{"formula": "Ca2Al2O5", "sg": "Ima2", "xc": "DFT-PBEsol", "cell length a [Å]": 14.33, "unit-cell parameter b [Å]": 5.402, "c-axis length [Å]": 5.223, "experiment": "a = 14.469 Å (powder, Rietveld refinement, on the paper's own axes)"}